Computed values

Calculations on two-layer pseudowollastonite (CaSiO3) (+1.2% uniaxial strain along [001]) with PET-MAD-S 1.6+D3(BJ) (machine-learned potential) yield a volume of 13.1 Å³/atom. In experiments on unstrained CaSiO3 (C2/c), the volume is 13.27 Å³/atom (diffraction).
With LDA, we obtain for Cr3Si-type Ti3Pt (at 4.5 GPa) a volume of 14.7 Å³/atom. When Ti3Pt (Pm-3n) at ambient pressure is measured, the volume is 15.91 Å³/atom (diffraction).
With LDA, we obtain for BaGeTe2 [R-3m] a volume of 32.5 Å³/atom.
Calculations on ordered CdS0.5Te0.5 [Pmn2_1] (at 2 GPa) with r²SCAN yield a volume of 28.8 Å³/atom.
With r2SCAN+D3(BJ)-ATM, we obtain for Sc2N [P6_3mc] (+3.6% biaxial strain in the (11-20) plane) a volume of 16.8 Å³/atom.
Calculations on AgS [C2/m] with r²SCAN yield a volume of 19.5 Å³/atom.
With r²SCAN, we obtain for LaGeNO2 [Imma] a volume of 11.6 Å³/atom.
Calculations on Pt3Rh [Cmmm] with LDA yield a volume of 14.4 Å³/atom.
Calculations on SrIn2O4 [Pnma] (-1.2% uniaxial strain along [001]) with r²SCAN yield a volume of 13.2 Å³/atom. Measurements on unstrained SrIn2O4 (Pnma) find a volume of 13.10 Å³/atom (diffraction).
With r²SCAN, we obtain for Na3TaS4 [P-43m] a volume of 40.9 Å³/atom.
Calculations on ordered In0.6Ga0.4P0.6Sb0.4 [R3m] (+1% uniaxial strain along [1-100]) with PBEsol0+SOC yield a volume of 26.3 Å³/atom.
Calculations on CuHg2GaTe3S [Cm] with GGA-PBEsol yield a volume of 28.0 Å³/atom.